First-principles data

Crystal, Symmetry, Case, Method, Remark, Result, experiment
Ga4AlP3As2, R3m, "Cd substituting for Ga (site 1 of 4), 1 in 16", DD-r2SCANH, -, calculated widest DOS gap near the Fermi level EF 1.467 eV; calculated ε(lowest unoccupied) − ε(highest occupied) 0.000 eV, -
trigonal SrCu₂GeS₄, P3₂21, "neutral S vacancy (site 2 of 2), 24-atom supercell", HSE06, -, calculated widest DOS gap near the Fermi level EF 2.390 eV; calculated ε(lowest unoccupied) − ε(highest occupied) 2.390 eV, undoped SrCu2GeS4 (trigonal): band gap 2.8 eV
rutile tin dioxide, P4₂/mnm, "Pd on the Sn site, dopant: Pd, 25%", r2SCAN+D3(BJ)-ATM, -, calculated widest DOS gap near the Fermi level EF 0.484 eV; calculated ε(lowest unoccupied) − ε(highest occupied) 0.484 eV, undoped SnO2 (P42/mnm): band gap 3.6 eV (bulk)
HfTeSe4, C2/m, -, PBEsol, -, calculated widest DOS gap near the Fermi level EF 0.594 eV; calculated ε(lowest unoccupied) − ε(highest occupied) 0.594 eV, -
orthorhombic Ti₅Pt₅Ge₂Si₃, Imm2, "neutral antisite Ge on the Si sublattice (site 2 of 2), 30-atom supercell", CAM-B3LYP, -, calculated widest DOS gap near the Fermi level EF 4.281 eV; calculated ε(lowest unoccupied) − ε(highest occupied) 4.281 eV, -
triclinic Hf₂MoO₆, P-1, "Fe on the Mo site, substitution level 1/4", HISS, doubtful, calculated widest DOS gap near the Fermi level EF 2.434 eV; calculated ε(lowest unoccupied) − ε(highest occupied) 2.434 eV; total spin moment per cell 8 Bohr magnetons; maximum local spin moment 3.593 Bohr magnetons, -
MgZn7Se2Te6, P1, "neutral Se-on-Te antisite (site 5 of 6), 32-atom cell", HSE06, -, calculated widest DOS gap near the Fermi level EF 2.017 eV; calculated ε(lowest unoccupied) − ε(highest occupied) 2.017 eV, -
monoclinic Mg₆CdZnO₈, C2/m, -, GW (G0W0@r2SCAN), -, calculated widest DOS gap near the Fermi level EF 4.989 eV; calculated ε(lowest unoccupied) − ε(highest occupied) 4.989 eV, -
NaBeP, P-6m2, "Al substituting for Be, 25% Al", HSE06, -, calculated widest DOS gap near the Fermi level EF 0.891 eV; calculated ε(lowest unoccupied) − ε(highest occupied) 0.000 eV, -
Zn3S2Se, P63mc, "P substituting for S (site 1 of 2), 1 in 16", HSE06, -, calculated widest DOS gap near the Fermi level EF 2.585 eV; calculated ε(lowest unoccupied) − ε(highest occupied) 0.000 eV, -
stannite Cu2HgGeS4, I-42m, "Ti substituting for Hg, 1 in 5", HSE06, -, calculated widest DOS gap near the Fermi level EF 0.885 eV; calculated ε(lowest unoccupied) − ε(highest occupied) 0.739 eV, "undoped Cu2HgGeS4 (high-temperature orthorhombic, Pmn21): band gap 1.6 eV"
monoclinic Ag₂SiS₃, P2₁/c, "Pt on the Ag site (4-fold site), dopant: Pt, 6.25%", r2SCAN+D3(BJ), -, calculated widest DOS gap near the Fermi level EF 0.659 eV; calculated ε(lowest unoccupied) − ε(highest occupied) 0.659 eV, -
monoclinic CuTaO₃, C2/m, "S on the O site (next to 1 Cu and 2 Ta), dopant: S, 8.33%", PBEsol0+SOC, -, calculated widest DOS gap near the Fermi level EF 3.301 eV; calculated ε(lowest unoccupied) − ε(highest occupied) 3.301 eV, "undoped CuTaO3 (R-3c): band gap 2.23 eV (powder, diffuse reflectance)"
ilmenite-type ZnTiO3, R-3, "As substituting for Ti, 1 in 8", r2SCAN+D3(BJ)-ATM, -, calculated widest DOS gap near the Fermi level EF 2.374 eV; calculated ε(lowest unoccupied) − ε(highest occupied) 0.383 eV, undoped ZnTiO3 (R-3): band gap 3.1 eV
rhombohedral scandium(III) selenide, R-3, "Hf on the Sc site (site 3 of 3), substitution level 1/16", LDA, -, calculated widest DOS gap near the Fermi level EF 0.766 eV; calculated ε(lowest unoccupied) − ε(highest occupied) 0.000 eV, undoped Sc2Se3 (Fddd): band gap 2.13 eV
monoclinic CsBiO₂, C2/c, "Pb on the Bi site, substitution level 1/8", HSE06, -, calculated widest DOS gap near the Fermi level EF 2.012 eV; calculated ε(lowest unoccupied) − ε(highest occupied) 1.325 eV; total spin moment per cell 1 Bohr magnetons; maximum local spin moment 0.185 Bohr magnetons, -